Formula; Space group; experiment; Theory; Remark; Result
Ga2Te5; I4/m; Ga2Te5 (I4/m): smallest direct gap 1.36 eV (film, optical absorption corrected for scattering); r2SCAN+rVV10; -; calculated direct band gap 1.21 eV
orthorhombic lithium thioindate; -; band gap 3.54 eV (single crystal); HSE06 hybrid DFT; -; calculated direct band gap 3.32 eV
InGa2Sb3; Cc; -; HSE06 hybrid DFT; -; "calculated direct band gap 0.65 eV; calculated Eg^SOC 0.40 eV"
Hg3ZnTe4; I-42m; -; HSE06 hybrid DFT; -; calculated direct band gap 0.47 eV
Be2SnGeP4; I-4; -; HSE06 hybrid DFT; -; "calculated direct band gap 1.83 eV; calculated Eg^SOC 1.58 eV; ρ 3.73 g/cm^3; energy above the convex hull of competing phases 18 meV/atom"
Bi4SnTe7; P-3m1; -; HSE06+D3; -; "calculated direct band gap 0.59 eV; calculated Eg^SOC 0.10 eV; ρ 7.98 g/cm^3; energy above the convex hull of competing phases 0 meV/atom"
TaRuSb; F-43m; -; r2SCANh; -; "calculated direct band gap 2.70 eV; calculated Eg^SOC 1.32 eV; ρ 11.61 g/cm^3; energy above the convex hull of competing phases -159 meV/atom"
Ga3BN4; Cm; -; HSE06 hybrid DFT; -; calculated direct band gap 3.64 eV
CaPt3O6; Cmmm; -; HSE06 hybrid DFT; -; "calculated direct band gap 1.15 eV; ρ 10.24 g/cm^3; energy above the convex hull of competing phases -34 meV/atom"
Ag2GeTeS2; Cc; -; HSE06 hybrid DFT; -; "calculated direct band gap 1.56 eV; calculated Eg^SOC 1.37 eV"
copper(II) orthovanadate; P-1; density 4.5 g/cm³ (mcbirneyite, calculated from X-ray cell); HSE06 hybrid DFT; -; "calculated direct band gap 3.48 eV; ρ 4.21 g/cm^3; energy above the convex hull of competing phases 6 meV/atom"
double perovskite Ba2MnMoO6; Fm-3m; -; HSE06 hybrid DFT; -; "calculated direct band gap 2.48 eV; ρ 6.34 g/cm^3; energy above the convex hull of competing phases -28 meV/atom"
RbNaSe2O7; P-1; -; r2SCAN meta-GGA; -; calculated direct band gap 4.10 eV
MgAl2GeN4; I-42m; -; HSE06 hybrid DFT; -; "calculated direct band gap 4.73 eV; calculated Eg^SOC 4.72 eV; ρ 3.90 g/cm^3; energy above the convex hull of competing phases 41 meV/atom"
Hg2CdTe2Se; Imm2; -; HSE06 hybrid DFT; -; calculated direct band gap 0.37 eV
Mg2Ga2Te2S3; P-3m1; -; HSE06 hybrid DFT; -; calculated direct band gap 2.85 eV
β-tantalum oxynitride; P21/c; smallest direct gap 2.67 eV (powder, optical), band gap 2.5 eV; HSE06 hybrid DFT; -; "calculated direct band gap 3.38 eV; calculated Eg^SOC 3.14 eV"
CaLa2GeO6; R-3; -; HSE06 hybrid DFT; -; "calculated direct band gap 6.50 eV; ρ 6.17 g/cm^3; energy above the convex hull of competing phases 87 meV/atom"
AlTaO4; P2/c; -; HSE06 hybrid DFT; -; calculated direct band gap 5.56 eV
Na3GaSe3; P21/c; -; HSE06 hybrid DFT; -; calculated direct band gap 3.27 eV
Lu4Hf3O12; P-1; -; HSE06 hybrid DFT; -; "calculated direct band gap 6.21 eV; calculated Eg^SOC 6.18 eV"
SrHfO3; Cmcm; SrHfO3 (Pnma): band gap 6.1 eV (film, spectroscopic ellipsometry); HSE06 hybrid DFT; -; calculated direct band gap 5.66 eV
Ga2Al4O9; P-3c1; -; HSE06 hybrid DFT; -; "calculated direct band gap 6.72 eV; calculated Eg^SOC 6.67 eV; ρ 4.90 g/cm^3; energy above the convex hull of competing phases 18 meV/atom"
GeSi2As3; C2/m; -; optB86b-vdW; -; calculated direct band gap 0.91 eV
PrTeI; Pmmn; -; HSE06 hybrid DFT; 4f levels left out; "calculated direct band gap 2.42 eV; calculated Eg^SOC 2.13 eV"
barium calcium tungstate; I4/m; optical gap 3.6 eV (at room temperature, from the onset of optical absorption); HSE06 hybrid DFT; -; calculated direct band gap 4.36 eV
Mg2MnF6; P-31m; -; HSE06 hybrid DFT; -; calculated direct band gap 6.14 eV
Sr3AsN; Pm-3m; -; HSE06 hybrid DFT; -; "calculated direct band gap 1.24 eV; calculated Eg^SOC 1.21 eV"
InSbSe; Pnma; -; r2SCAN+rVV10; -; calculated direct band gap 1.19 eV
PtSnSe; P213; -; HSE06 hybrid DFT; -; "calculated direct band gap 1.12 eV; calculated Eg^SOC 0.79 eV"
CsPrO2; P63/mmc; -; HSE06 hybrid DFT; 4f levels left out; "calculated direct band gap 4.28 eV; calculated Eg^SOC 4.20 eV"
lithium metagermanate; Cmc21; optical gap 6.0 eV, density 3.5 g/cm³ (single crystal, 293 K, ultrasonic velocity); HSE06 hybrid DFT; -; "calculated direct band gap 5.78 eV; ρ 3.50 g/cm^3; energy above the convex hull of competing phases -37 meV/atom"